DFT results

α-GaN by MACE-MPA-0 (machine-learned potential) => bulk modulus K 155 GPa; vs measured: bulk modulus = 207 GPa (wurtzite, single crystal, X-ray diffraction)
HfZrS2Se2 (space group Cm), sheet, 2 layers by SevenNet-l3i5+D3(BJ) (machine-learned potential) => cleaving energy 0.4 J/m²
SnO (space group Pmn21) by PBE+D3(BJ) => calculated minimum direct energy gap 1.875 eV; vs measured: SnO (P4/nmm): smallest direct gap = 2.27 eV
rhombohedral TiTa3C3 (space group R3m), P incorporated on the C sublattice (site 1 of 3), dopant: P, 16.7% by LDA => N(E) within ~0.4 eV of EF 0.403 states/eV per atom
tetragonal CaMnSi(100) surface (space group P4/nmm), 5.9 Å thick film by SevenNet-0 (machine-learned potential) => specific surface energy 0.9 J/m²
hexagonal MoRh(11-20) surface (space group P-6m2), 8.2 Å thick film by PBE => N(E) within ~0.2 eV of EF 1.232 states/eV per atom
NbW (space group Cmmm), (010) surface, 11.2 Å film by r2SCAN => N(E) within ~0.2 eV of EF 0.776 states/eV per atom
rhombohedral TiSiC2 (space group R3m), neutral vacancy on the Ti sublattice, supercell size: 28 atoms by PBEsol (remark: doubtful) => M_tot per cell 2 μ_B
Pb3ZrTi2O9 (space group Cmm2), neutral O vacancy (next to 1 Ti), 30-atom cell, from the pure elements by MACE-MPA-0 (machine-learned potential) => energy of formation 5.3 eV
monoclinic SnGe2Se3(010) surface (space group Cm), 4.0 Å thick film by LDA => ionization potential (IP) 5.1 eV
trigonal InAlPAs(11-20) surface (space group P3m1), 10.3 Å thick film by LDA (remark: doubtful: it includes the strain energy of another functional's geometry) => specific surface energy 0.6 J/m²
Hf4N3 (space group R3m), neutral N vacancy (site 1 of 3), 28-atom cell by PBEsol => average nearest-neighbor outward relaxation at the defect site 0.027 angstrom, maximum host-atom displacement 0.064 angstrom
trigonal K2PtC2 (space group P-3m1), Au incorporated on the Pt sublattice, 1 out of 6 by PBEsol (remark: doubtful) => ΔE_sub 0.8 eV
trigonal CaMg2Sb2 (space group P-3m1) by PBE => mean atomic volume 29 Å³/atom; vs measured: volume = 28.51 Å³/atom (diffraction)
trigonal Mg3HgSTe3(11-20) surface (space group P3m1), 6.7 Å thick film by HSE06@PBE => CBM depth below vacuum 3.3 eV
ScCd3 (space group P63/mmc), (0001) surface, 7.2 Å film by r2SCAN => specific surface energy 0.9 J/m²
tetragonal ordered Si2.5Ge1.5C(100) surface (space group I-4m2), 3.6 Å thick film by rev-vdW-DF2 => ionization potential (IP) 4.6 eV
zinc-blende MgSe (space group F-43m), (110) surface, 6.3 Å film by rSCAN => ionization potential (IP) 6.2 eV
hexagonal GaVC2(11-20) surface (space group P63mc), 4.9 Å thick film by PBEsol => specific surface energy 2.1 J/m²
cubic Si4Ge3C (space group P-43m), Al incorporated on the Si sublattice, dopant: Al, 6.25% by LDA => N(E) within ~0.4 eV of EF 0.164 states/eV per atom
ordered Sc0.5In0.5N, film, in (110) orientation,, slab thickness ca. 9 Å, Miller indices {100} in the underlying cubic lattice, Al substitution at the outermost Sc positions by PBE => CBM depth below vacuum 4.1 eV
HfZrSe2Te2 (space group P3m1), As substituting for Se (next to 3 Hf), 1 in 8 by r2SCAN+D3(BJ) => ΔE_sub 1.7 eV
ScInAlGaO6 (space group R3) by PBEsol => harmonic average of the effective mass of holes over crystal directions 1.780 m0, formation energy referenced to the R3 phases of ScInAl2O6 and ScInGa2O6 6.579 meV per atom
monoclinic ZrSiN2O(010) surface (space group Cc), 8.6 Å thick film by HSE06 => calculated minimum direct energy gap 3.704 eV